Simulation summary

crystal; symmetry; case; functional; remark; result; expt.
PtNi2Ga; P4/mmm, No. 123; -; MACE-MPA-0 (machine-learned potential); -; heat of formation -0.40 eV per atom; -
In2CH2; P-3m1, No. 164; -; r2SCAN meta-GGA; -; conduction-band effective mass 0.17 m0; -
GdSnN; P4/nmm; at 0.5 GPa; DFT (PBEsol); -; relative volume change -1.031 %; -
InGaN2; R-3m, No. 166; (10-10) biaxial strain, ε∥ = +1.6%, ε⊥ = 0; r2SCAN meta-GGA; -; "mean nearest-neighbour distance 2.188 Å; shortest In nearest-neighbour distance 2.317 Å; maximum first-shell bond length around indium 2.335 Å"; -
Sr3La4O9; R32, No. 155; -; DFT-LDA; -; mh* (harmonic average over directions) 2.347 m0; -
Hg4ZnS4Se; R3m, No. 160; -; r2SCAN+rVV10; -; heat of formation -0.37 eV per atom; -
SrCu2Ga; C2/m; -; HISS; -; volume 21.3 Å³/atom; SrCu2Ga (R-3m): volume 20.96 Å³/atom (diffraction)
Sc3BC3; P4/mmm; -; DFT (PBEsol); -; DOS near EF (about ±0.2 eV) 0.307 states/eV per atom; -
Ge2W; I4/mmm, No. 139; -; r2SCAN+rVV10; -; heat of formation 0.07 eV per atom; -
Ba2Y2Ag2S4TeSe; Amm2; -; PET-MAD-S 1.6 (machine-learned potential); -; highest zone-center phonon frequency of the computed cell 268.1 1/cm; -
ScAgSe2; R3m, No. 160; uniaxially strained by +3% along [0001], zero transverse strain; r2SCAN+D3(BJ)-ATM; -; calculated energy gap 1.17 eV; -
Ca3Cd2Se4Te; Cm; -; SevenNet-l3i5 (machine-learned potential); doubtful: the cell and its end members may not have kept one structure; formation energy referenced to the I4/m phases of Ca5Se4Te and Cd5Se4Te 2.152 meV/atom; -
TiRu2RhAl2; Cmmm, No. 65; uniaxial strain ε = +2.4% along [010]; HSE06 hybrid DFT; -; volume 13.6 Å³/atom; -
BaSrHf2O6; R3, No. 146; at a pressure of 10 GPa; r2SCAN meta-GGA; -; "a-axis length 5.594 Å; lattice constant c 15.83 Å; ρ 7.874 g/cm^3; mean nearest-neighbour distance 2.114 Å; shortest O nearest-neighbour distance 2.016 Å; maximum first-shell bond length around oxygen 2.127 Å"; -
Pt2AgGa2; P-3m1; -; SCAN; doubtful: it includes the strain energy of another functional's geometry; heat of formation -0.47 eV per atom; -
Fe2Pd3Au; P4/mmm, No. 123; -; r2SCAN+rVV10; -; "DOS near EF (about ±0.2 eV) 0.672 states/eV per atom; electron spin polarization in an energy window around EF -64.86 %; largest local spin magnetic moment μ_spin 3.333 μ_B"; -